Simulation summary

Compound  Symmetry  System  expt.  Theory  Remark  Result
tetragonal rutile VO₂  -  -  -  LDA  -  density of electronic states g(E) within roughly 0.2 eV on either side of the Fermi level 0.528 states/eV per atom; spin polarization around the Fermi energy 75.07 %; max. atomic spin moment m_s 1.080 μB
Sn₂PtS₂Se₄  Cm  nanosheet, layer number N = 1  -  rev-vdW-DF2  -  ionisation energy 5.91 eV
Ru2NiCu  R-3m  -  -  PET-OMat-S (machine-learned potential)  -  lowest optical phonon frequency at Γ (imaginary shown as negative) 84.72 1/cm
theophrastite (H₂NiO₂)  -  nanosheet, layer number N = 1  -  PW91  -  max. atomic spin moment m_s 1.626 μB
Mo4MnPtNi2  P4/mmm  -  -  PBEsol  -  average volume per atom 13.3 Å³ per atom
TiVSi₂  Cmmm  (010) face, t_film = 6.3 Å  -  PBEsol  -  workfunction 3.91 eV
HfZrVSe₆  P3m1  nanosheet, layer number N = 1  -  PBE+D3(BJ)  doubtful  workfunction 5.52 eV
Pt₅S₂Se₈  P3̄m1  -  -  r2SCAN  -  density of electronic states g(E) within roughly 0.4 eV on either side of the Fermi level 0.207 states/eV per atom
half-Heusler YPtBi  -  (110) face, t_film = 4.8 Å  -  r2SCAN  -  surface energy 1.05 J/m2
GeSi₃  P3m1  (112̄0) face, H-passivated thin film, t = 7.7 Å  -  PBEsol  -  surface formation energy with respect to the bulk and H₂ molecules 0.222 J/m2
TaTi₂Se₆  -  P_Se (next to 3 Ti) in a sheet, dopant: P, 5.56%  -  PBEsol  -  workfunction 5.11 eV
In2GaAlN4  I-4  Pb substituting for In (site 1 of 2), 1 in 8  -  PBE+D3  -  computed largest E_g near the Fermi energy 0.691 eV; computed E_gap (HOMO-LUMO) 0.000 eV
L12 TaCo₃  Pm3̄m  (111) face, t_film = 6.2 Å  -  PET-OMat-S (machine-learned potential)  -  surface energy 2.44 J/m2
alpha-Ti₃AlC₂  -  B_C, dopant: B, 8.33%  -  PBE  -  density of electronic states g(E) within roughly 0.4 eV on either side of the Fermi level 0.346 states/eV per atom
HfZrO₄  I4₁/a  (110) face, t_film = 5.3 Å  -  HSE06@PBE  -  ionisation energy 6.21 eV
Sr₂ZrTiO₆  I4/m  -  -  r2SCAN+D3(BJ)  -  ΔE_f -3.56 eV per atom
Al₂O₃  R3m  (112̄0) face, t_film = 7.5 Å  Al2O3 (phase not stated): electron affinity 1 eV  HSE06@PBE  -  CBM depth below vacuum 2.96 eV
C40 TaGe₂  -  -  volume 15.79 Å³/atom (diffraction)  SevenNet-l3i5 (machine-learned potential)  -  average volume per atom 16.4 Å³ per atom
hcp Al  P63/mmc  -  -  PW91  doubtful  density of electronic states g(E) within roughly 0.4 eV on either side of the Fermi level 0.480 states/eV per atom
Bi₃Sb₃Se₈S  -  nanosheet  -  PBE  -  m_e* 0.12 m_0
BaCu2As2  I4/mmm  (101) surface, 11.8 Å film  -  SevenNet-0 (machine-learned potential)  -  surface energy 0.40 J/m2
Ge₇Si  Amm2  V_Si (q = 0), cell size N_atoms = 32  -  GFN1-xTB (tight binding)  -  computed E_gap (HOMO-LUMO) 0.000 eV
WSSe  R3m  nanosheet, 3L  -  rVV10  doubtful  CBM depth below vacuum 3.43 eV
SnGeO₄  P2₁/c  -  -  GW (G0W0 from PBE)  -  computed band-gap energy 1.95 eV
Sn3SiGe4  P3m1  Sb substituting for Ge (next to 1 Ge and 3 Si), 6.25% Sb  -  PBEsol  -  cell length a 4.249 Å; unit-cell parameter c 13.84 Å; ⟨d⟩ from the doped site to its 4 NNs 2.690 Å; relative change in mean atomic volume 1.667 %
K₂CdSiSe₄  I4̄  Li_Cd, substituted fraction x = 1/4  -  PBE  -  net μ_spin per cell 1 μB; max. atomic spin moment m_s 0.056 μB
HfSiC₂  P6₃mc  (112̄0) face, t_film = 5.0 Å  -  HSE06@PBE  -  computed lowest direct band-gap energy E_dir 0.916 eV
Sb₂S₃  R3̄m  nanosheet, 3L  -  SevenNet-l3i5+D3(BJ) (machine-learned potential)  -  cleaving energy 0.44 J/m2
AlB2-type TaB₂  P6/mmm  (112̄0) face, t_film = 4.6 Å  -  rev-vdW-DF2  -  density of electronic states g(E) within roughly 0.2 eV on either side of the Fermi level 0.314 states/eV per atom
wurtzite ZnTe  P63mc  (10-10) surface, 11.1 Å film  ZnTe (cubic): ionisation energy 5.76 eV (298 K, photoelectric threshold)  HSE06@PBE  -  ionisation energy 5.62 eV
TlF-I  -  -  a = 3.783, c = 6.123 Å (diffraction); TlF (Pbcm): density 8.23 g/cm³ (277 K)  rev-vdW-DF2  -  cell length a 3.748 Å; unit-cell parameter c 6.124 Å; D_calc 8.624 g/cc; mean nearest-neighbor separation 2.472 Å; average interlayer spacing 6.124 Å
CsCl-type LiAg  -  (110) face, t_film = 8.8 Å  -  PBE  -  workfunction 3.41 eV